| formula | space group | case | theory | remark | result | measured |
|---|---|---|---|---|---|---|
| WMo$_3$ | Pmma, #51 | - | revPBE | - | mean density of states in a window of roughly ±0.2 eV centred on E$_F$ 0.566 states/eV per atom | - |
| ZrSn3Se5Te3 | P3m1 | - | DFT (r2SCAN) | doubtful: it includes the strain energy of another functional's geometry | heat of formation -0.6 eV per atom | - |
| WVO$_4$ | P$\bar{4}$2$_1$m, #113 | - | MACE-MPA-0 (machine-learned potential) | doubtful: it relaxed to a cell whose proportions differ from the given one's by over 8% | shear modulus (VRH average) 74.54 GPa; Hill Young's modulus E$_H$ 196.9 GPa; elastic tensor component C$_{11}$ 234.0 GPa; elastic tensor component C$_{12}$ 164.4 GPa; elastic tensor component C$_{13}$ 137.1 GPa; elastic tensor component C$_{33}$ 310.7 GPa | - |
| Fe2SSe | P4mm | - | DFT-LDA | doubtful | elastic tensor component C$_{13}$ 19.34 GPa; elastic tensor component C$_{33}$ 38.25 GPa; elastic tensor component C$_{44}$ 7.95 GPa; Poisson's ratio (Hill) 0.273 | - |
| NiAs-type nickel bismuthide | P6$_3$/mmc, #194 | +1.6% biaxial strain in the (11-20) plane | DFT (PBEsol) | - | cell parameter a 4.137 Å; c 5.252 Å; mass per unit volume 11.62 g/cm^3; average nearest-neighbor distance 2.663 Å; smallest first-neighbour distance of nickel 2.626 Å; longest Ni bond length in the first coordination shell 2.724 Å | unstrained NiBi (NiAs type, P63/mmc): a = 4.07, c = 5.35 Å |
| wurtzite MgTe | P63mc | at 2 GPa | PBE+D3(BJ) | - | cell volume per atom 31 A^3/atom | MgTe (P63mc) at ambient pressure: volume = 32.42 Å³/atom (diffraction) |
| AgAl$_5$Se$_8$ | F$\bar{4}$3m, #216 | -3% biaxial strain in the (001) plane | DFT (PBE) | - | cell volume per atom 24 A^3/atom | - |
| SrPbHf2O6 | Amm2 | - | SevenNet-0 (machine-learned potential) | - | cell volume per atom 14 A^3/atom | - |